DFT results

HfTa2NbC4 (P4/mmm) by BLYP (remark: doubtful: it includes the strain energy of another functional's geometry) -> formation enthalpy -0.76 eV per atom
MgZnCdHgSe4 (I-4) by PBEsol -> cell volume per atom 26.2 A^3/atom
VTaO₅ (vanadium tantalum oxide) (C2/c, no. 15) by r²SCAN -> cell volume per atom 14.3 A^3/atom [experimental value: VTaO5 (Pnma): volume 16.19 Å³/atom (diffraction)]
Ti6Cd2Cu (Fmmm), +1.5% uniaxial strain along [010] by LDA -> computed Eg 0.00 eV
Mg₃CdZn₂Se₆ (magnesium cadmium zinc selenide) (P1, no. 1) by vdW-DF2 -> cell volume per atom 27.7 A^3/atom
Al₃P₂As (I4̄m2, no. 119), +3% equibiaxial strain in (001) by PBEsol on HSE06 bands with spin–orbit coupling -> directionally averaged electron mobility at 300 K 544.2 cm2/V·s, average electron mobility in the strained plane at 300 K 687.3 cm2/V·s, μn (300 K, normal to strain plane) 258.1 cm2/V·s, orientation-averaged mobility of holes at 300 K 350.6 cm2/V·s, mean μp within the strained plane at T = 300 K 280.3 cm2/V·s, hole mobility μh normal to the plane of strain at 300 K 491.1 cm2/V·s
Ta2TiSi3C6 (P3m1), +2.4% shear strain between [0001] and [11-20] by HISS -> N(E) within ~0.4 eV of EF 0.233 states/eV per atom, strain energy 1.147 meV per atom, shearing stress 1.515 GPa
černýite (copper cadmium tin sulfide) by r²SCAN -> highest phonon frequency at q = 0 for the cell used in the calculation 345.8 cm-1
Al₂InP₃ (aluminum indium phosphide) (P6₃22, no. 182), -2.4% equibiaxial strain in (101̄0) by TM -> cell volume per atom 17.0 A^3/atom
Ga2PSb (C2/m) by r²SCAN -> cell volume per atom 20.1 A^3/atom
ZrV₃P₂ (zirconium vanadium phosphide) (I4mm, no. 107) by LDA (remark: doubtful: it includes the strain energy of another functional's geometry) -> formation enthalpy -0.92 eV per atom
Sr₂AuSb (strontium gold antimonide) (Amm2, no. 38) by LDA -> cell volume per atom 29.7 A^3/atom
CuMg3Zn2 (Amm2) by PET-OMat-S (machine-learned potential) (remark: without LO-TO splitting) -> ω_max(Γ) 278 cm-1
Cs2AgBiBr6 (Fm-3m), +1.5% biaxial strain in the (001) plane, other dimensions held by HSE06 -> average nearest-neighbor distance ⟨dNN⟩ 3.099 Å, shortest Ag nearest-neighbour distance 2.842 Å, maximum first-shell bond length around silver 2.923 Å
HfZrGe₂O₈ (I4̄m2, no. 119), -0.8% equibiaxial strain in (100) by PET-MAD-S 1.6 (machine-learned potential) -> strain energy 2.347 meV per atom, mean in-plane stress (negative in compression) -4.095 GPa
CdAlInSeTe₃ (P1, no. 1) by r²SCAN -> ρ_calc 5.186 g/cm³, average nearest-neighbor distance ⟨dNN⟩ 2.581 Å, cell parameter a 6.130 Å, cell length b 6.164 Å, length of lattice vector c 7.415 Å, average distance between Al and its 4 nearest neighbours 2.580 Å